Computed values

Formula & Space group & Functional & Remark & E$_{form}$ [eV/atom] & experimental value \\
\hline
ZrTaMo$_{2}$ intermetallic & Fm-3m & SCAN+rVV10 & - & 0.0 & - \\
Cu$_{3}$S$_{2}$Te$_{2}$V & Cmm2 & DFT-r2SCAN & - & -0.5 & - \\
AlBaFGe & P4/nmm & DFT (LDA) & - & -1.8 & - \\
PNO & I212121 & DFT-HSE06 & doubtful: it includes the strain energy of another functional's geometry & -1.3 & PNO (alloy, I-42d): formation enthalpy -371.7 kJ/mol (298 K, high-temperature solution calorimetry in sodium molybdate melt) \\
LaYO$_{4}$ (lanthanum yttrium oxide) & Cm & OFR2 & - & -3.1 & - \\
Pt$_{6}$InSi (platinum indium silicide) & P4/mmm & DFT (LDA) & doubtful: it includes the strain energy of another functional's geometry & -0.4 & - \\
WV$_{2}$TaC$_{4}$ (tungsten vanadium tantalum carbide) & R3m & DFT-PBEsol & - & -0.4 & - \\
AcScWO$_{6}$ (actinium scandium tungsten oxide) & P312 & DFT-r2SCAN & - & -3.3 & - \\
Sr$_{2}$AuSb (strontium gold antimonide) & P4/mmm & PET-OMat-S (machine-learned potential) & - & -0.9 & - \\
Ti4GaC2S & P-6m2 & r2SCAN+rVV10 & - & -1.2 & - \\
TiAuZnSn & Pmmm & r2SCAN+SOC & - & -0.3 & - \\
GeI$_{6}$TlY & P312 & DFT-PBEsol & - & -1.1 & - \\
Ag$_{2}$Pd$_{2}$Al$_{3}$ intermetallic & Imm2 & r2SCAN+D3(BJ) & - & -0.4 & - \\
TaW$_{2}$C$_{2}$ (tantalum tungsten carbide) & Immm & DFT-PBEsol & - & -0.2 & - \\
ordered LaPtSb$_{0.25}$P$_{0.75}$ & Imm2 & DFT-PBEsol & - & -1.3 & - \\
AgBaGePdSn & Imm2 & optB86b-vdW & - & -0.5 & - \\
Mo$_{3}$S$_{5}$Se$_{3}$Ti & P3m1 & DFT-PBEsol & doubtful: it includes the strain energy of another functional's geometry & -0.8 & - \\
Sc6As2PS3 & C2/m & PET-MAD-S 1.6 (machine-learned potential) & - & -1.9 & - \\
AgSeSrTe$_{2}$Y & Cmcm & SevenNet-0 (machine-learned potential) & - & -1.3 & - \\
AgCdCuS$_{4}$Sn & I-4 & DFT-PBEsol & - & -0.4 & - \\
Cu6S2Se & I4/mmm & DFT-HSE06 & - & -0.2 & - \\
TiRhAl$_{6}$ intermetallic & P4/mmm & DFT-PBEsol & - & -0.4 & - \\
GeOSr$_{3}$ & Imma & OFR2 & - & -1.5 & - \\
CLiLuO$_{6}$Si & R3 & DFT-PBEsol & - & -2.4 & - \\